HSE run on O5Sc2Sr2 (space group P4/mmm, tetragonal) finished: mass per unit volume = 4.423 g cm⁻³, mean distance to the closest neighbouring atom = 2.175 Å, cell parameter a = 4.062 Å, unit cell dimension c = 7.852 Å, Sc-site bond length averaged over the 5 nearest neighbours = 2.037 Å
GGA-PBEsol run on Co2NiPt2 (space group Imm2, orthorhombic) finished: largest Ni–ligand distance in the first coordination shell = 2.942 Å
GGA-PBEsol run on Fe3SiU2 (space group P63/mmc, hexagonal) finished: mean atomic volume = 13.6 Å³/atom
GGA-PBEsol run on AgIn4Ni7 (space group Imm2, orthorhombic), at 7.5 gigapascals finished: DOS within ~0.4 eV of E_F = 0.652 states/eV per atom
r²SCAN run on Al3As6In4N (space group R3m, rhombohedral) finished: cell parameter a = 4.076 Å, unit cell dimension c = 70.22 Å, mass per unit volume = 4.948 g cm⁻³, mean distance to the closest neighbouring atom = 2.436 Å, minimum first-shell coordination distance d_min of As = 2.434 Å, largest As–ligand distance in the first coordination shell = 2.657 Å
LDA run on Ba2Se3Sr2Te (space group I4/mmm, tetragonal), at 8 gigapascals (remark: doubtful) finished: directionally averaged hole effective mass (harmonic mean) = 0.329 m0
GGA-PBEsol run on Hg4Mg3Se2Te5 (space group R3m, rhombohedral), uniaxially strained by -1.6% along [0001] finished: mean atomic volume = 31.8 Å³/atom
GGA-PBEsol run on BeHg3STe3 (space group Amm2, orthorhombic) finished: B_0 = 49 GPa
GGA-PBEsol run on Sn2MgO3 (space group Pmn21) finished: optical absorption threshold at 10 per micron = 1.629 eV, reflectance (589 nm) = 28.02 %, n at 589 nm = 2.976, extinction coefficient at 589 nm = 0.854, n at 193 nm = 1.562, extinction coefficient at 193 nm = 1.131
PET-OMat-S (machine-learned potential) run on BeCu2Se3SiTe (space group P1, triclinic), P1 configuration, 50% heteroatomic pairs finished: E_form = -0.24 eV/atom
vdW-DF2 run on Ru6TaTi5 (space group Cmmm, orthorhombic), -3% (100) biaxial strain finished: DOS within ~0.4 eV of E_F = 0.556 states/eV per atom
PET-OMat-S (machine-learned potential) run on Al3CoNi (space group P3m1, trigonal) finished: E_form = -0.53 eV/atom
BEEF-vdW run on ordered Hf0.5Ti0.5Ag5 (space group I4/mmm, tetragonal), uniaxially strained by +0.5% along [001] finished: DOS within ~0.4 eV of E_F = 0.582 states/eV per atom
HSEsol run on OS2Sc2 (space group P4/nmm, tetragonal), +3.6% (001) biaxial strain finished: computed minimum vertical band gap = 0.991 eV
r²SCAN run on Ag4In3Sn3 (space group P2/c, monoclinic) finished: E_form = 0.08 eV/atom
revTPSS run on ordered Sn0.5Ge0.5Se2 (space group P-42c, tetragonal) finished: E_form = -0.32 eV/atom
r²SCAN run on B2 CoTi finished: DOS within ~0.2 eV of E_F = 0.615 states/eV per atom, mean Fermi velocity ⟨v_F⟩ = 4.101 10⁵ m/s, spin polarisation of the electronic states near the Fermi level = 66.20 %, Hill shear modulus = 88.00 GPa, Hill-averaged Young's modulus = 223.0 GPa, elastic constant C11 = 274.4 GPa [experiment: shear modulus 54 GPa, Young's modulus 143 GPa, C11 203 GPa (rectangular parallelepiped resonance)]
GGA-PBEsol run on CoHgNi2 (space group P4/mmm, tetragonal) (remark: without LO-TO splitting) finished: ω_max(Γ) = 261 cm-1
r²SCAN run on Sc3BiTe5Se (space group P21/m) (remark: doubtful: the result may have an error that comes from the set-up or the analysis) finished: average first-shell bond length around the Te site = 3.040 Å
r²SCAN run on MgSe3Zn2 (space group P-3m1, trigonal) finished: computed band gap = 0.00 eV
optB86b-vdW+SOC run on CoInNi2 (space group I-4m2, tetragonal) finished: magnetic moment = 0.47 Bohr magnetons per atom
GGA-PBEsol run on Al2Ti (space group Cmmm, orthorhombic), under +4.5% shear between [001] and [010] finished: DOS within ~0.2 eV of E_F = 0.452 states/eV per atom, ΔE vs. the undeformed cell = 10.23 meV atom⁻¹, shear stress σ_s = 4.703 GPa
PBEsol0 run on Cl4CsK2Tl (space group P2/m, monoclinic), +1.5% (010) biaxial strain finished: optical absorption threshold at 10 per micron = 5.949 eV, reflectance (589 nm) = 6.100 %, n at 589 nm = 1.656, extinction coefficient at 589 nm = 0.000, n at 193 nm = 2.235, extinction coefficient at 193 nm = 0.389
mBEEF run on CrNi2Rh (space group F222, orthorhombic), under biaxial strain of +2.4% in the (001) plane, other dimensions fixed finished: magnetic moment = 0.28 Bohr magnetons per atom